First-principles data

MnNiO2 (manganese nickel oxide) [#123] by PBE (remark: not the ground state) -> heat of formation -0.96 eV per atom
ordered Na2Se0.5S2.5 [#8] by vdW-DF-cx -> heat of formation -0.78 eV per atom
HgZn5Se6 [Pm] by PBEsol -> heat of formation -0.57 eV per atom
CuNiSe2 (copper nickel selenide) [#156] by r2SCAN -> heat of formation -0.17 eV per atom
intermetallic TiMo7 [#65] by PET-OMAD-S (machine-learned potential) -> heat of formation -0.08 eV per atom
TiMo3N4 (titanium molybdenum nitride) [#164] by LDA -> heat of formation -1.14 eV per atom
MgSn2Pb2Se3Te2 [#8] by PBE -> heat of formation -0.53 eV per atom
gamma-CsPbI3 [Pnma] by PET-OMAD-S (machine-learned potential) -> heat of formation -1.17 eV per atom; vs measured: formation enthalpy = -538.9 kJ/mol, or -1.117 eV/atom (solution calorimetry in DMSO)
GeSc2Se2Te2 [Imm2] by PBE (remark: doubtful: it includes the strain energy of another functional's geometry) -> heat of formation -0.96 eV per atom
HfSnS4 [Pc] by AM05 (remark: doubtful: it includes the strain energy of another functional's geometry) -> heat of formation -0.84 eV per atom
TiSiC2 [#186] by LDA (remark: doubtful: it includes the strain energy of another functional's geometry) -> heat of formation -0.10 eV per atom
ordered PbTe0.25Se0.75, sheet by rev-vdW-DF2 -> heat of formation -0.38 eV per atom